First-principles data

According to PET-OMat-S (machine-learned potential), Rh2O3(II)-type indium oxide has a mean atomic volume of 12.9 Å³ per atom. As measured, In2O3 (R-3c) has a volume of 12.61 Å³/atom (diffraction). According to DFT (PBE), RhCo$_2$ (P$\bar{3}$m1) has a magnetic moment of 1.38 Bohr magnetons per atom. At the DFT (PBE) level, Ti3Ta2NbC6 (P2/m) shows a mean density of states in a window of roughly ±0.4 eV centred on E$_F$ of 0.295 states/eV per atom. At the DFT (PBEsol) level, a neutral Ge vacancy (next to 1 C) in Ge3Si3C2 (P3m1) (32-atom cell) shows a maximum host-atom displacement of 0.491 angstrom.